With GGA-PBEsol, we obtain for CdZn3S4 (R3m) (at 1.5 GPa) an average volume per atom of 20 Å3/atom.
With HSE, we obtain for Zn4CdO5 (R3m, no. 160) ((0001) plane strained biaxially by +3%) an average volume per atom of 13 Å3/atom.
With r2SCAN+rVV10, we obtain for ZnInScSe3 (Cmcm, no. 63) ((010) plane strained biaxially by +1%) an average volume per atom of 24 Å3/atom.
Calculations on Sn2SiC (Cm, no. 8) with HSE yield an average volume per atom of 21 Å3/atom.
Calculations on CaScZnGa (F-43m) with SCAN+rVV10 yield an average volume per atom of 21 Å3/atom.
With HSEsol, we obtain for CdPb3S3Se (Pmmm) an average volume per atom of 25 Å3/atom.
With HSE, we obtain for SnCu2Ba (R-3m, no. 166) an average volume per atom of 25 Å3/atom.
Calculations on Ni2Nb (Immm, no. 71) with r²SCAN yield an average volume per atom of 13 Å3/atom.
Calculations on GaZnY (P63mc, no. 186) with HSE12 yield an average volume per atom of 20 Å3/atom.
With DFT-LDA, we obtain for CaNaP (F-43m, no. 216) an average volume per atom of 24 Å3/atom.
Calculations on Sn2HfTe6 (C2/m) with r2SCAN+rVV10 yield an average volume per atom of 32 Å3/atom.
In experiments on HgSe (F-43m), the volume is 28.15 Å³/atom (diffraction). Calculations on mercury(II) selenide (HgSe) (R3m, no. 160) with HSE yield an average volume per atom of 29 Å3/atom.
Calculations on InGaI6 (C2) with rVV10 yield an average volume per atom of 38 Å3/atom.
With HSEsol, we obtain for WHf4 (I4/m, no. 87) an average volume per atom of 21 Å3/atom.
With PET-MAD-S 1.6 (machine-learned potential), we obtain for SnCu4Ag (F-43m, no. 216) an average volume per atom of 14 Å3/atom.
With DFT-LDA, we obtain for MgZn3S2Se2 (C2) an average volume per atom of 21 Å3/atom.